DFT results

We ran hybrid DFT (HSE06) on tetragonal Sr<sub>2</sub>TiSnO<sub>6</sub> in I4/m and found that its calculated band gap is 4.54 eV. We ran DFT-PBEsol on Hf2WSiC4 in P3m1 (at 6 GPa) and found that its calculated band gap is 0.00 eV. When trigonal WHf<sub>2</sub>SiO<sub>8</sub> in P3m1 is calculated with rev-vdW-DF2, the calculated band gap is 0.00 eV. When trigonal Mn<sub>2</sub>PCl in P3m1 (spins ferromagnetic) is calculated with hybrid DFT (HSE06), the calculated band gap is 0.00 eV. When rhombohedral ScInO<sub>3</sub> in R32 is calculated with hybrid DFT (HSE06), the calculated band gap is 4.47 eV. When trigonal AgInAu<sub>2</sub>Sn in P3m1 (at 4 GPa) is calculated with DFT (r2SCAN), the calculated band gap is 0.00 eV. When PbTiO3 in P4mm is calculated with r2SCAN+SOC, the calculated band gap is 2.10 eV. We ran rev-vdW-DF2 on monoclinic Al<sub>3</sub>B<sub>5</sub>As<sub>8</sub> in Pm (at 6 GPa) and found that its calculated band gap is 0.00 eV. When trigonal EuGeN<sub>2</sub> in P3m1 is calculated with DFT (r2SCAN), the calculated band gap is 0.00 eV. We ran AM05 on Sr2PbTiO6 in P4/mmm and found that its calculated band gap is 0.47 eV. When tetragonal SrCaTi<sub>2</sub>O<sub>6</sub> in I-42m is calculated with hybrid DFT (HSE06), the calculated band gap is 3.61 eV. We ran DFT-PBE on monoclinic Ag<sub>2</sub>ZnO<sub>2</sub> in P2<sub>1</sub>/c and found that its calculated band gap is 0.00 eV. When a sheet of CoSb<sub>2</sub>Te<sub>4</sub> is calculated with DFT-PBEsol, the calculated band gap is 0.00 eV. When trigonal GeIn<sub>3</sub>SbSe<sub>7</sub> in P3m1 is calculated with rev-vdW-DF2, the calculated band gap is 0.00 eV. When Hf2S3Se in P3m1 is calculated with DFT-PBE, the calculated band gap is 0.59 eV. We ran GLLB-SC on monoclinic ordered In<sub>0.75</sub>Al<sub>0.25</sub>P in Cm (-1.6% uniaxial strain along [001]) and found that its calculated band gap is 2.13 eV. Experimentally, In0.75Al0.25P (alloy, P63mc) has a band gap of 2.05 eV (nanostructure, 300 K, cathodoluminescence). We ran HSE06@PBE on AgI in Fm-3m and found that its calculated band gap is 1.36 eV. As measured, AgI (cubic) has a band gap of 2.8 eV. We ran RPBE on Tl2MnGeTe4 in I-42m (-1.2% biaxial strain in the (001) plane) and found that its calculated band gap is 0.00 eV. When orthorhombic Ti<sub>3</sub>NbSi<sub>2</sub>Ge<sub>2</sub> in Pmmm is calculated with DFT-PBEsol, the calculated band gap is 0.00 eV. We ran GW (G₀W₀@PBE) on orthorhombic FeB<sub>2</sub> in Pnma and found that its calculated band gap is 0.51 eV. We ran WC on cubic IrSi in Pm-3m and found that its calculated band gap is 0.00 eV. We ran HSE06@PBE on GeSn5N8 in F-43m (-1.5% uniaxial strain along [001]) and found that its calculated band gap is 1.48 eV. We ran HSE06@PBE on beta-GaAlO<sub>3</sub> in C2/m (+1.2% biaxial strain in the (010) plane) and found that its calculated band gap is 4.71 eV. Experimentally, GaAlO3 (alloy, R-3c) has a band gap of 6.45 eV (film, XPS energy-loss onset). We ran hybrid DFT (HSE06) on rhombohedral ordered PbS<sub>0.75</sub>Se<sub>0.25</sub> in R-3m (-4.5% biaxial strain in the (0001) plane, other dimensions held) and found that its calculated band gap is 0.00 eV. We ran PBE0 on tetragonal ScNbO<sub>4</sub> in P-4m2 and found that its calculated band gap is 4.01 eV. Experiment gives ScNbO4 (monoclinic wolframite-type, P2/c) a band gap of 4.8 eV (powder, UV-vis diffuse reflectance). We ran hybrid DFT (HSE06) on ZrO2 in P42/nmc and found that its calculated band gap is 5.67 eV. Experiment gives it a band gap of 5.8 eV (tetragonal). When rhombohedral Zn<sub>2</sub>HfGeO<sub>6</sub> in R3 (on the lattice of Zn2HfSnO6) is calculated with DFT-PBE, the calculated band gap is 2.73 eV. We ran HSE06@PBE on ZrCl4 in P2/c and found that its calculated band gap is 5.18 eV. We ran DFT (r2SCAN) on tetragonal Rb<sub>2</sub>Ca<sub>2</sub>AsSb in P4mm (+1.5% biaxial strain in the (001) plane) and found that its calculated band gap is 1.97 eV. When rhombohedral BiScO<sub>3</sub> in R3c is calculated with hybrid DFT (HSE06), the calculated band gap is 4.21 eV. We ran PW91 on monoclinic RhPtAl<sub>2</sub> in C2/m and found that its calculated band gap is 0.00 eV. We ran DFT (LDA) on hexagonal K<sub>2</sub>HgAs in P6<sub>3</sub>/mmc and found that its calculated band gap is 0.00 eV.